[r²SCAN] ceria (cerium dioxide): formation enthalpy = -3.7 eV/atom [measured: formation enthalpy -260.2 kcal/mol (fluorite, 298 K)]
[SCAN] Ba2YGaTe5 [Cmc21, no. 36]: formation enthalpy = -1.5 eV/atom
[PBE0] Ba4Ru3O10 [Cmce, no. 64]: formation enthalpy = -2.0 eV/atom
[revTPSS] Cs2W3O9(TeO3) [P63, no. 173]: formation enthalpy = -2.0 eV/atom
[BEEF-vdW] RbBO2 [R-3c]: formation enthalpy = -2.3 eV/atom [measured: formation enthalpy -971 kJ/mol (298 K)]
[r²SCAN0] triclinic ruthenium tetraphosphide: formation enthalpy = -0.7 eV/atom
[MS2] cubic Laves phase LaPt2: formation enthalpy = -1.1 eV/atom
[revPBE] PbTaSe2 [P-6m2, no. 187]: formation enthalpy = -0.6 eV/atom
[BLYP] L12 scandium trialuminide: formation enthalpy = -0.5 eV/atom [measured: formation enthalpy -174 kJ/mol (L12 ordered cubic, 300 K)]
[B3LYP] Pb2Nb2O3(SeO3)4 [C2/c, no. 15]: formation enthalpy = -1.6 eV/atom
[SCAN] β-UO3 [P21] (remark: it relaxed far from the starting structure): formation enthalpy = -3.1 eV/atom [measured: formation enthalpy -292.6 kcal/mol (β, 298 K, solution calorimetry)]
[MACE-MPA-0 (a learned potential that was trained on PBE), at its own relaxed structure and not DFT's] orpiment (arsenic(III) sulfide) [P21/c, no. 14]: formation enthalpy = -0.1 eV/atom [measured: formation enthalpy -85.8 kJ/mol (α, orpiment, 298.15 K)]
[HSEsol] brannerite-type magnesium metavanadate [C2/m, no. 12] (remark: it relaxed far from the starting structure): formation enthalpy = -2.6 eV/atom [measured: formation enthalpy -2200 kJ/mol (298 K, Kubaschewski's thermochemical tables)]
[r²SCAN+D4] δ-yttrium dihydride: formation enthalpy = -0.9 eV/atom [measured: formation enthalpy -226 kJ/mol]
[revTPSS] tetragonal potassium borohydride: formation enthalpy = -0.4 eV/atom [measured: KBH4 (Fm-3m): formation enthalpy -229 kJ/mol]
[vdW-DF2] Sr2SnS3F2 [Pnma, no. 62]: formation enthalpy = -2.4 eV/atom
[HSE06+D3] orthorhombic PdS2 [Pbca]: formation enthalpy = -0.4 eV/atom [measured: formation enthalpy -18.7 kcal/mol (298 K)]
[HSE06] NH6AsO4 (ammonium dihydrogen arsenate) [I-42d, no. 122]: formation enthalpy = -0.9 eV/atom [measured: formation enthalpy -1059.8 kJ/mol, or -0.91534 eV/atom (single crystal, 298.15 K)]
[GGA-PBE] W18O49 [P2/m]: formation enthalpy = -2.2 eV/atom [measured: formation enthalpy -13800 kJ/mol (monoclinic)]
[r²SCAN] La4Cu6MnS10 [P-1]: formation enthalpy = -1.4 eV/atom
[GGA-PBEsol] FeB-type hafnium monosilicide: formation enthalpy = -0.9 eV/atom [measured: formation enthalpy -34 kcal/mol (298 K, listed as formation energy)]
[SCAN] AuSe (gold monoselenide) [C2/m, no. 12]: formation enthalpy = -0.2 eV/atom [measured: formation enthalpy -7.9 kJ/mol (monoclinic, 298 K)]
[r²SCAN+D4] monoclinic silver orthovanadate: formation enthalpy = -1.3 eV/atom
[HSEsol] defect chalcopyrite mercury thiogallate: formation enthalpy = -0.7 eV/atom